At the PBE+D3(BJ) level, CdSnAs2 (space group P-4m2) shows a bulk modulus of 52 GPa.

At the PBE+D3(BJ) level, Cd2AsCl (space group R3m) shows a lowest optical phonon at the zone centre (negative if imaginary) of 26.77 cm⁻¹.

According to PBE, an atomically thin sheet of Sb2Te3 (remark: without LO-TO splitting) has a highest zone-center phonon of 170 cm⁻¹.

According to LDA, Ag2NiSn (space group Fm-3m) (at 12 gigapascals) has a density of states within about 0.2 eV of the Fermi level of 0.426 states/eV per atom and a mean Fermi velocity of 7.619 10⁵ m/s.

According to MACE-MPA-0 (machine-learned potential), ordered Ti0.5Zr0.5C (space group P4/mmm) has a volume of 12 Å³ per atom.

According to LDA, Ti2AgCu (space group P4mm) has a density of states at the Fermi level of 0.612 states/eV per atom and a mean Fermi velocity of 3.847 10⁵ m/s.

According to PBEsol, ordered Mg0.2Hg0.8Se (space group I-4m2) has a volume of 28 Å³ per atom.

According to PBE, NiSi (space group Pm-3m) (constrained to the NiGa lattice) has a density of states within about 0.2 eV of the Fermi level of 0.416 states/eV per atom and a largest spin moment on one atom of 0.000 μB.

According to LDA, low cristobalite (SiO2) has a volume of 14 Å³ per atom. When it is measured, the volume is 14.35 Å³/atom (diffraction).

According to rigid-ion Morse (force field), ZrGeO4 (space group I4_1/a) has a volume of 11 Å³ per atom. In experiments on it, the volume is 10.41 Å³/atom (diffraction).

According to PBE, NiCoO2 (space group R-3m) (constrained to the PtCoO2 lattice) has a mean Fermi velocity of 1.470 10⁵ m/s and a largest spin moment on one atom of 0.768 μB.

According to rVV10, ordered W0.25Mo0.75S2 (space group P-6m2) has a density of 5.432 g/cm³, a mean distance to the nearest neighbour of 2.436 Å, a lattice constant a of 3.214 Å, a lattice constant c of 24.87 Å and a mean distance from the S site to its 3 nearest neighbours of 2.436 Å.